Simulation summary

Task: estimate the PBEsol+DMFT result for an In dopant on a Co site (site 2 of 2) in kotoite-type Co3B2O6 (on 1 of 12 sublattice sites) (remark: not the ground state).
Answer: largest persistent d-electron local moment in the paramagnet 2.897 Bohr magnetons and maximum equal-time d-shell moment 2.916 Bohr magnetons

Q: What does r²SCAN give for an Ag dopant on a Cd site (site 2 of 3) in ordered CdS0.2Se0.8 [I-4m2, No. 119] (on 1 of 15 sublattice sites)?
A: The lattice parameter a is 4.271 Å, the c is 30.63 Å, the mean dopant-site bond length (CN = 4) is 2.619 Å and the lattice volume change on a per-atom basis is -0.607 %.

Q: What does HSE give for Ga5Co4Rh (110) [P4/mmm, No. 123] (8.2 Å thin film) (remark: doubtful)?
A: The work function is 4.43 eV.

Q: What does WC give for the (11-20) surface of HfTeH2 [R3m] (10.6 Å film)?
A: The ionization potential (IP) is 4.81 eV.

Q: What does GGA-PBEsol give for Ca2SrTe3 (001) [Immm, No. 71] (13.6 Å thin film)?
A: The surface energy per unit area is 0.71 J/m².

Task: estimate the GGA-PBEsol result for an Er dopant on an In site in VInO4-V (on 1 of 4 sublattice sites).
Answer: net μ_spin per cell 3 Bohr magnetons and largest local magnetic moment (spin contribution) 2.869 Bohr magnetons

Q: What does PBEsol+DMFT give for NiPd2Fe4Cu [P4/mmm, No. 123]?
A: The largest persistent d-electron local moment in the paramagnet is 2.501 Bohr magnetons and the maximum equal-time d-shell moment is 2.743 Bohr magnetons.

Task: estimate the DFT-LDA result for a neutral Se interstitial in CdZn7SeTe7 [P1] (32-atom cell).
Answer: calculated maximum gap around the Fermi energy 0.561 eV and calculated occupied-unoccupied gap 0.561 eV

Q: What does GGA-PBEsol give for a vanadium dopant on a Ti site (site 2 of 2) in Ti4LaCa3O12 [Pm, No. 6] (on 1 of 8 sublattice sites) (remark: doubtful: two programs disagree under PBEsol)?
A: The largest local magnetic moment (spin contribution) is 1.274 Bohr magnetons.

Q: What does r2SCAN+SOC give for the (100) surface of InGaAl3P5 [Imm2] (3.9 Å film) (remark: doubtful: it includes the strain energy of another functional's geometry)?
A: The surface energy per unit area is 0.75 J/m².

Q: What does HSE give for a Bi dopant on a Sb site in InAuNi2Sb [P3m1, No. 156] (on 1 of 6 sublattice sites)?
A: The mean density of states in a window of roughly ±0.4 eV centred on EF is 0.320 states/eV per atom.

Q: What does OFR2 give for a Sn dopant on a Mg site in Al2Ag4Mg [R-3m, No. 166] (on 1 of 4 sublattice sites)?
A: The mean density of states in a window of roughly ±0.4 eV centred on EF is 0.321 states/eV per atom.

Task: estimate the rev-vdW-DF2 result for a sheet of SrPbZn2O2S2 [P3m1] (1 layer).
Answer: electron effective mass m* 0.73 m_0

Q: What does r²SCAN give for a 2D sheet of SnW2TaS8?
A: The work function is 5.96 eV.

Q: What does r2SCAN+SOC give for the neutral Rh vacancy in PdPtRhNb [I-4m2, No. 119] (32 atoms per supercell)?
A: The mean density of states in a window of roughly ±0.4 eV centred on EF is 0.635 states/eV per atom.

Task: estimate the HSE result for a (100)-oriented film of Bi2In8Au (thickness t ≈ 8 Å (ordered-cell indices), Ag substitution at the outermost In sites) (remark: doubtful).
Answer: mean density of states in a window of roughly ±0.2 eV centred on EF 0.432 states/eV per atom

Task: estimate the SCAN result for Sr8Te3SeH8 [C2/m, No. 12] (remark: doubtful: it includes the strain energy of another functional's geometry).
Answer: heat of formation -1.20 eV per atom

Q: What does GAM give for Ca substituting for Ta in TaPd [P4/nmm] (1 in 16)?
A: The substitution energy is 1.45 eV.

Task: estimate the GGA-PBEsol result for GaCoZr (10-10) [P-62m, No. 189] (13.9 Å thin film).
Answer: mean density of states in a window of roughly ±0.2 eV centred on EF 0.798 states/eV per atom

Q: What does mBEEF give for OsScGe (10-10) [P-62m, No. 189] (6.0 Å thin film) (remark: doubtful: it includes the strain energy of another functional's geometry)?
A: The surface energy per unit area is 2.28 J/m².

Task: estimate the PET-OMat-S (machine-learned potential) result for Al2Ni2Ru3Ti3 [Amm2, No. 38].
Answer: heat of formation -0.66 eV per atom

Q: What does PET-MAD-S 1.6 (machine-learned potential) give for Zr3SiN (100) [Cmcm, No. 63] (6.9 Å thin film)?
A: The surface energy per unit area is 2.38 J/m².

Q: What does MACE-MPA-0 (machine-learned potential) give for Cu4PdAg7Ta4 [I4mm, No. 107]?
A: The transverse acoustic velocity vT in polycrystalline form is 1.783 km/s and the θD from the mean sound velocity is 236.9 K.

Q: What does HSE06+D3 give for a 2D sheet of PtSnTiS6 [R3, No. 146] (4-layer) (remark: doubtful: the cells may differ in a second way, such as a distortion that only some of them made, so their differences needn't come from the stated change)?
A: The ionization potential (IP) is 6.98 eV.

Q: What does WC give for Hf6AlInP2 [Amm2]?
A: The mean density of states in a window of roughly ±0.4 eV centred on EF is 0.656 states/eV per atom.

Task: estimate the GGA-PBEsol result for Ba2UNiO6 [Fm-3m].
Answer: lattice parameter a 8.251 Å
As measured, it has a = 8.336 Å (experimental value quoted from Galasso).

Task: estimate the r²SCAN result for Rh2MgSrGe2 [P4mm, No. 99].
Answer: mean density of states in a window of roughly ±0.4 eV centred on EF 0.377 states/eV per atom

Q: What does r2SCAN+D3(BJ) give for neutral H at an interstitial site in W2BiAgO8 [C2/m, No. 12] (24 atoms per supercell)?
A: The calculated maximum gap around the Fermi energy is 2.109 eV and the calculated occupied-unoccupied gap is 0.811 eV.

Q: What does SevenNet-0 (machine-learned potential) give for RhCsSe2 (11-20) [P-3m1, No. 164] (11.6 Å thin film)?
A: The surface energy per unit area is 0.13 J/m².

Q: What does PBEsol+DMFT give for MnCoFe6Pd2Ni2 [Pm]?
A: The largest persistent d-electron local moment in the paramagnet is 2.280 Bohr magnetons and the maximum equal-time d-shell moment is 2.904 Bohr magnetons.

Q: What does r²SCAN give for Cd substituting for Sn (4-fold site) in Ru3Sn7 [Im-3m] (1 in 28)?
A: The lattice parameter a is 9.405 Å, the mean dopant-site bond length (CN = 4) is 2.820 Å and the lattice volume change on a per-atom basis is -0.001 %.

Task: estimate the r²SCAN result for Ni5Co4 (100) [I4/mmm, No. 139] (11.0 Å thin film).
Answer: work function 4.58 eV